Within r2SCAN, LaInS2 (R-3m) (remark: without LO-TO splitting) is found to have a highest optical phonon frequency at Γ of 238 cm⁻¹.
Within r2SCAN, BaCuSn₃ (I4mm, no. 107) (under biaxial strain of +0.5% in the (100) plane) (remark: without LO-TO splitting) is found to have a highest optical phonon frequency at Γ of 163 cm⁻¹.
ordered Mg₀.₄Cd₀.₆S₀.₈Se₀.₂ (Imm2, no. 44) (ε_biax = +1.5% in the (001) plane, all other strains zero) was studied in r2SCAN (remark: without LO-TO splitting), where its highest optical phonon frequency at Γ equals 357 cm⁻¹.
In the lab, CaO (Fm-3m) shows a highest zone-centre phonon of 311 cm⁻¹. rock-salt CaO (Fm-3m) was studied in PBEsol (remark: without LO-TO splitting), where its highest optical phonon frequency at Γ equals 276 cm⁻¹.